Task: estimate the Boltzmann equation in r2SCAN+rVV10 result for ordered Mg₀.₇₅Cd₀.₂₅Se (P4̄3m).
Answer: off-diagonal share of the lattice thermal conductivity at 300 K from r2SCAN Boltzmann transport 1.50 %, κL anisotropy (max/min) at 300 K from the r²SCAN phonon BTE 1.00, lowest principal lattice thermal conductivity at 300 K from the phonon Boltzmann equation with r2SCAN force constants 8.50 W/m·K, r2SCAN Boltzmann-equation mean phonon linewidth relative to frequency at 300 K 0.84 % and r²SCAN+rVV10 κl,avg at T = 300 K 8.5 W/m·K

Task: estimate the r2SCAN+DMFT at 600 K with no U on the anions result for Ti₂LiO₄ spinel.
Answer: ratio of DMFT to DFT optical spectral weight up to 0.5 eV 79 %, visible light transmittance of a 10 nm metal film (DMFT) 95 %, DMFT solar absorptance of a flat surface 78.6 %, α_DMFT(λ = 5000 nm) 20.2 per μm, R(5000 nm) from DMFT 89 % and paramagnetic gap from the DMFT optics calculation 0.0 eV

Task: estimate the r²SCAN result for a (301) slab of Sn₂AlNb₅ (I4/mcm).
Answer: surface energy per unit area 2.12 J/m2

Q: What does r2SCAN+U give for VDy₂O₅ (Pnma)?
A: The bulk modulus K is 146 GPa.

Task: estimate the r2SCAN+U result for BaV13O18 (P-1).
Answer: net magnetization 0.00 Bohr magnetons per atom

Task: estimate the isotropic Eliashberg theory in r2SCAN result for Mo₃B₄ (Immm).
Answer: Tc (isotropic Migdal–Eliashberg) 12.2 K

Task: estimate the HSE06 result for ReP₃ (Pnma).
Answer: calculated VBM–CBM gap 0.55 eV

Task: estimate the r²SCAN result for CuCo₂Si₄ (R3̄m).
Answer: enthalpy of formation -0.14 eV per atom

Q: What does r2SCAN+rVV10 give for the (110) surface of Ti2MoZn (P4/mmm)?
A: The surface energy per unit area is 2.41 J/m2.

Q: What does r2SCAN+rVV10 give for Ga₂MgTe₄ (I4̄)?
A: The r2SCAN phonon thermal conductivity in the a direction at 300 K from Boltzmann transport theory is 3.66 W/m·K, the κL along b at 300 K (r2SCAN, phonon BTE) is 3.66 W/m·K, the c-axis lattice thermal conductivity at 300 K from the Boltzmann transport equation with r2SCAN is 5.02 W/m·K, the phonon mean free path at which the normalized cumulative κL reaches 0.5 (BTE with r2SCAN, T = 300 K) is 77.4 nm, the r2SCAN-BTE orientationally averaged lattice thermal conductivity at 300 K in the isotopically pure limit is 4.20 W/m·K and the four-phonon scattering rate of heat-carrying phonons normalized to their total rate at 300 K (Boltzmann equation, r2SCAN functional) is 8.7 %.

Task: estimate the Meep, on r2SCAN result for CaPdBi2 (P4/nmm).
Answer: wire-grid extinction ratio (ER) at λ = 248 nm 21.0 dB and transmission of the wire grid at 248 nm 43 %

Q: What does r²SCAN give for ordered ZnGe₀.₅Si₀.₅N₂ (P2₁)?
A: The calculated lowest direct bandgap is 3.18 eV.

Q: What does r2SCAN+rVV10, from the Fermi surface give for AuGeTe (P3m1)?
A: The average unscreened plasma frequency is 7.59 eV.

Experimentally, Zn2TiO4 (spinel, Fd-3m) has a density of 5.12 g/cm³.
Q: What does r²SCAN give for Zn2TiO4 (P4322)?
A: The crystal density is 5.34 g/cm^3, the formation energy with respect to competing phases is 13 meV per atom and the E_coh is 5.07 eV per atom.

When FeCaOSe (Cmc21) is measured, the ordered moment is 3.52 μB (for Fe, 5 K, powder neutron diffraction).
Task: estimate the r2SCANh result for FeCaOSe (Pnma).
Answer: maximum on-site magnetic moment 3.14 μ_B, μ0M 0.00 T and lowest energy among non-FM spin configurations, referenced to FM -90 meV per magnetic atom

Task: estimate the r²SCAN result for Ba₁₁C₂N₁₀ (P4₂/mnm).
Answer: enthalpy of formation -0.71 eV per atom